First-principles data

r²SCAN gives SrSe (R3m) a computed electronic band gap of 2.73 eV. In the lab, SrSe (NaCl structure, Fm-3m) shows a band gap of 3.81 eV (2 K, indirect, X-Gamma).

HSE predicts that MgYInCu (F-43m) has a computed electronic band gap of 0.00 eV.

MS2 predicts that Mo<sub>2</sub>IrRh (P4/mmm) (biaxially strained by +2.4% in the (001) plane, cell otherwise fixed) has a computed electronic band gap of 0.00 eV.

HSE gives Y<sub>2</sub>MgAl (P4/mmm) a computed electronic band gap of 0.00 eV.

TASK gives Li<sub>2</sub>BaSnO<sub>4</sub> (I-42m) (at the lattice parameters of Li<sub>2</sub>BaGeO<sub>4</sub>) a computed electronic band gap of 4.36 eV.

r2SCAN+D3(BJ) gives ZnS (P6<sub>3</sub>mc) (+3% (0001) biaxial strain) a computed electronic band gap of 2.42 eV. In the lab, unstrained ZnS (zincblende, F-43m) shows a band gap of 3.54 eV (300 K, direct).

GLLB-SC gives BaPb<sub>3</sub>S<sub>4</sub> (Cmmm) (-1.6% uniaxial deformation along [010]) a computed electronic band gap of 1.77 eV.

HSE predicts that Al$_{4}$GaInP$_{6}$ (P3m1, no. 156) has a computed electronic band gap of 1.82 eV.

CAM-B3LYP predicts that Al<sub>3</sub>InS<sub>6</sub> (Cm) (biaxially strained by +3% in the (001) plane, cell otherwise fixed) has a computed electronic band gap of 6.31 eV.

HSE12 gives Ag3Cd2BiO6 (C2/m) (-2% biaxial strain in the (010) plane) (remark: doubtful) a computed electronic band gap of 1.32 eV.

LDA gives SrBi<sub>2</sub>O<sub>4</sub> (C2/m) (+1.5% (100) biaxial strain) a computed electronic band gap of 2.56 eV.

optPBE-vdW gives BeHF (I2<sub>1</sub>2<sub>1</sub>2<sub>1</sub>) a computed electronic band gap of 6.56 eV.

MN12-SX gives β-Si<sub>3</sub>N<sub>4</sub> a computed electronic band gap of 5.75 eV. As measured, Si3N4 (amorphous) has a band gap of 5.0 eV (298 K).

LDA gives Ta<sub>2</sub>Hf<sub>2</sub>Ru (I4/mmm) a computed electronic band gap of 0.00 eV.

B1WC gives ScSeF (Cmcm) a computed electronic band gap of 2.34 eV.

LDA gives PbCdSnS<sub>3</sub> (P3m1) a computed electronic band gap of 0.20 eV.

HSE gives TaZn<sub>3</sub> (P-6m2) a computed electronic band gap of 0.00 eV.

HISS+SOC predicts that CsK<sub>2</sub>LiCl<sub>4</sub> (Cmmm) has a computed electronic band gap of 6.76 eV.

HISS predicts that Li2O (Pnma) (+1% uniaxial strain along [010], other dimensions held) has a computed electronic band gap of 8.48 eV. Measurements on unstrained Li2O (Fm-3m) find a band gap of 8.0 eV.

GGA-PBEsol gives Ge<sub>2</sub>Si<sub>5</sub>C (Cmm2) a computed electronic band gap of 0.00 eV.

WC gives NaGeO<sub>6</sub>I (P312) a computed electronic band gap of 1.68 eV.

HSE predicts that CdZnSeTe (R3m) (+0.8% (10-10) biaxial strain) has a computed electronic band gap of 1.53 eV.

RS-DDH gives InBrI<sub>2</sub> (Cm) a computed electronic band gap of 3.64 eV.

r2SCAN+rVV10 gives TaPt<sub>5</sub> (C2/m) a computed electronic band gap of 0.00 eV.